First-principles data

Formula  Symmetry  Case  Theory  Remark  Result  experiment
anatase-type ZrO₂  -  pressure: 8 GPa  HSE06  -  calculated band gap 5.67 eV  ZrO2 (phase not stated) at ambient pressure: band gap 5.8 eV
Cu₃YGe  P4mm, #99  lattice fixed to that of YPt₃Ge  HSE06  -  calculated band gap 0.00 eV  -
TiTa₃Si₈  C222, #21  -  SCAN+rVV10  -  volume 14.2 Å³/atom  -
ZrBiCuS₄  Imma, #74  pressure: 2 GPa  r2SCAN+SOC  -  calculated band gap 0.31 eV  -
Na2Li2Cd2Se3S  C2  -  HSE06  -  calculated band gap 1.95 eV  -
SnCdSSe  P-6m2, #187  -  PBEsol+U  -  bulk modulus 66 GPa  -
Mo₂WVSi₈  Pmmm, #47  -  r2SCAN+SOC  -  energy of formation -0.41 eV/atom  -
B1 PbSe  -  biaxially strained by -1.2% in the (110) plane  r²SCAN  -  volume 29.0 Å³/atom  unstrained PbSe (Fm-3m): volume 28.67 Å³/atom (298 K, diffraction)
GaPt₃Ba₂  Pmm2, #25  -  HSE06  -  energy of formation -0.82 eV/atom  -
PbHf₃O₈  Immm, #71  -3% biaxial strain in (001), no Poisson relaxation  r²SCAN  -  static permittivity 21.9  -
VNaI₃  P6₃/mmc, #194  -  B3LYP  not the ground state  lowest optical phonon at the zone centre (negative if imaginary) -84.58 cm⁻¹  -
Ba₂FrF₅  I4/mmm, #139  -  r2SCAN+SOC  -  calculated band gap 6.44 eV  -
ZrNbTi2Si4  Pm  -  r²SCAN  -  energy of formation -0.78 eV/atom  -
CdMgSSe  P3m1, #156  pressure: 2 GPa  PET-OMat-S (machine-learned potential)  -  lowest optical phonon at the zone centre (negative if imaginary) 54.47 cm⁻¹; mean lattice thermal conductivity at 300 K 7.404 W/(m K); lattice thermal conductivity across the c axis at 300 K 8.097 W/(m K); lattice thermal conductivity along the c axis at 300 K 6.019 W/(m K); mean lattice thermal conductivity at 300 K with a single isotope of each element 7.630 W/(m K)  -
L12 AgPt₃  -  +1% [110] uniaxial strain  PET-OMat-S (machine-learned potential)  -  lowest optical phonon at the zone centre (negative if imaginary) 107.3 cm⁻¹  -
GaAg₃La  I4mm, #107  -  r²SCAN  -  density of states within about 0.2 eV of the Fermi level 0.663 states/eV per atom; Drude plasma energy (mean over directions) 4.775 eV; Drude plasma energy (in the basal plane) 4.747 eV; Drude plasma energy (along c) 4.830 eV; resistivity times mean free path, ρλ (mean over directions) 12.27 10⁻¹⁶ Ω m²; resistivity times mean free path, ρλ (in the basal plane) 11.56 10⁻¹⁶ Ω m²  -